First-principles data

Crystal & Space group & System & Functional & Remark & Result & measured \\
\hline
Ag2ZnSiSSe3 & Cm & - & r2SCAN meta-GGA & - & computed band gap 0.95 eV & - \\
PtNi4 & #139 & spins ferromagnetic & r2SCAN meta-GGA & - & magnetic moment per atom 0.67 μ_B/atom & - \\
C7H7BrN2S & #2 & at 2 GPa & HSE06+D3 & - & computed direct gap E_g,dir 4.312 eV & - \\
GeSi6C3 & R3m & - & r2SCAN+rVV10 & - & D_calc 3.253 g/cc; mean distance to the closest neighbouring atom 1.985 Å; cell parameter a 3.112 Å; lattice constant c 50.61 Å; average distance from the Ge site to the atoms in its nearest-neighbour shell 2.149 Å & - \\
Zr4MoGa3 & #140 & at 8 GPa & r2SCAN meta-GGA & - & near-Fermi-level density of states (DOS, window half-width ≈ 0.4 eV) 0.826 states/eV per atom & - \\
CsMg4N2As & #123 & - & PET-MAD-S 1.6 (machine-learned potential) & - & volume 19.9 A^3/atom & - \\
TiAlCo2 & #123 & - & r2SCAN meta-GGA & - & volume 12.3 A^3/atom & - \\
C2H6N10O2 & #2 & at 4 GPa & PET-OMat-S+D3(BJ) (machine-learned potential) & - & volume 7.9 A^3/atom & C2H6N10O2 (P-1) at ambient pressure: volume 8.77 Å³/atom (298 K, diffraction) \\
Pd2Si & #194 & - & DFT (PBEsol) & - & volume 13.9 A^3/atom & Pd2Si (P-62m): volume 13.94 Å³/atom (diffraction) \\
Cu6ZnO8 & #225 & - & r2SCAN meta-GGA & - & near-Fermi-level density of states (DOS, window half-width ≈ 0.4 eV) 0.458 states/eV per atom & - \\
Ta3Sn & #223 & at 6 GPa & r2SCAN meta-GGA & - & near-Fermi-level density of states (DOS, window half-width ≈ 0.2 eV) 1.054 states/eV per atom & - \\
Ca2YSbO6 & Fm-3m & - & mBJ & doubtful & harmonic average of the effective mass of holes over crystal directions 1.671 m_0 & - \\